{"formula": "orthorhombic PtMnSi", "sg": "Pnma, orthorhombic", "xc": "r2SCAN", "magnetic moment [μ_B/atom]": 1.17, "measured": "saturation moment per atom = 1 μB (orthorhombic TiNiSi-type, in a saturating field, 2 K, pulsed-field magnetisation up to 600 kOe)"}
{"formula": "tetragonal Al2Lu5GdC2", "sg": "P4/mmm, tetragonal", "xc": "r2SCAN", "enthalpy of formation [eV per atom]": -0.54}
{"formula": "monoclinic Y2TlFrTe4", "sg": "P2/m, monoclinic", "xc": "r2SCAN+rVV10", "atomic volume [Å³ per atom]": 37.3}
{"formula": "monoclinic V2FeSe4", "sg": "Pm, monoclinic", "xc": "r2SCAN", "magnetic moment [μ_B/atom]": 0.01}
{"formula": "tetragonal Ba4Sb2O", "sg": "I4mm, tetragonal", "xc": "r2SCAN+rVV10", "enthalpy of formation [eV per atom]": -1.81}
{"formula": "chalcopyrite lithium indium diselenide", "sg": "I-42d, tetragonal", "xc": "r2SCAN", "atomic volume [Å³ per atom]": 26.3}
{"formula": "tetragonal Fe3Tl4Cl12", "sg": "I4/mmm, tetragonal", "xc": "r2SCAN+U+rVV10", "magnetic moment [μ_B/atom]": 0.00}
{"formula": "α-cobalt metavanadate", "xc": "r2SCAN+U", "atomic volume [Å³ per atom]": 11.2, "measured": "CoV2O6 (C2): volume = 11.12 Å³/atom (diffraction)"}
{"formula": "tetragonal Ir4ErB4", "sg": "P4_2/n, tetragonal", "xc": "PBE", "remark": "4f moments left out", "magnetic moment [μ_B/atom]": 0.00}
{"formula": "monoclinic AgRbBr3", "sg": "C2/m, monoclinic", "xc": "r2SCAN+rVV10", "enthalpy of formation [eV per atom]": -1.04}
{"formula": "Sc3Ni2Si3", "sg": "Cmcm", "xc": "r2SCAN", "enthalpy of formation [eV per atom]": -0.90}
{"formula": "MnPt2Zn", "sg": "P4/mmm", "xc": "r2SCAN", "modulus of elasticity in shear [GPa]": 71.3, "modulus of elasticity [GPa]": 190}